Calculated properties

At the HSEsol level, tetragonal lithium yttrium fluoride shows a volume of 11.7 A^3/atom. When it is measured, the volume is 11.93 Å³/atom (diffraction).

According to r²SCANh, Eu$_3$Fe$_5$O$_{12}$ (EuIG) (Ia$\bar{3}$d) has a volume of 12.1 A^3/atom. In experiments on it, the volume is 12.20 Å³/atom (diffraction).

At the r²SCAN0 level, C15 LaRu$_2$ shows a volume of 19.3 A^3/atom. In the lab, it shows a volume of 19.05 Å³/atom (diffraction).

At the DFT-r2SCAN level, β-gallia (C2/m) shows a volume of 10.5 A^3/atom. In the lab, it shows a volume of 10.44 Å³/atom (273 K, diffraction).

According to r²SCAN0, alpha-manganese monoarsenide (P6$_3$/mmc) has a volume of 18.8 A^3/atom. Experimentally, MnAs (Pnma) has a volume of 16.73 Å³/atom (diffraction).

According to BLYP, TlAsSe2 (P21/c) (remark: it relaxed far from the starting structure) has a volume of 40.1 A^3/atom. Experimentally, it has a volume of 27.29 Å³/atom (293 K, diffraction).

At the rev-vdW-DF2 level, ZnCr$_2$O$_4$ (zinc chromite) (Fd$\bar{3}$m) shows a volume of 10.3 A^3/atom. When it is measured, the volume is 10.32 Å³/atom (298 K, diffraction).

At the DFT-PBEsol level, β-cadmium tellurite shows a volume of 14.7 A^3/atom. Experimentally, CdTeO3 (Pnma) has a volume of 14.95 Å³/atom (293 K, diffraction).

At the DFT-r2SCAN level, NaCl-type holmium mononitride shows a volume of 14.3 A^3/atom. Experiment gives it a volume of 14.47 Å³/atom (diffraction).

According to revPBE, C15 ScIr2 (Fd-3m) has a volume of 17.1 A^3/atom. In experiments on it, the volume is 16.53 Å³/atom (diffraction).

At the BEEF-vdW level, wakefieldite (yttrium vanadate) shows a volume of 13.8 A^3/atom. In the lab, it shows a volume of 13.28 Å³/atom (diffraction).

According to rev-vdW-DF2, Re4Si7 (Cm) has a volume of 13.8 A^3/atom.

According to BEEF-vdW, hcp magnesium metal has a volume of 23.0 A^3/atom. In the lab, Mg (P63/mmc) shows a volume of 23.79 Å³/atom (diffraction).

At the HSE06+D3 level, rock-salt europium monosulfide (Fm$\bar{3}$m) shows a volume of 25.1 A^3/atom. As measured, it has a volume of 26.58 Å³/atom (diffraction).

According to DFT-PBE, SbAs (antimony arsenide) (R3m) has a volume of 26.7 A^3/atom. When SbAs (R-3m) is measured, the volume is 25.35 Å³/atom (diffraction).

At the r²SCAN+D4 level, lead chlorapatite (Pb$_5$(PO$_4$)$_3$Cl) shows a volume of 15.2 A^3/atom. As measured, it has a volume of 15.14 Å³/atom (diffraction).